Calculated properties

In the lab, unstrained Cu2HgGeS4 (I-42m) shows a volume of 19.84 Å³/atom (diffraction). stannite-type Cu2HgGeS4 (biaxial ε_∥ = +2%, (001) plane) was studied in SevenNet-0 (machine-learned potential), where its volume equals 20.7 Å3/atom.

As measured, Pt (Fm-3m) has a volume of 15.09 Å³/atom (diffraction). Within DFT (PBEsol), Pt (space group Fm-3m) is found to have a volume of 15.1 Å3/atom.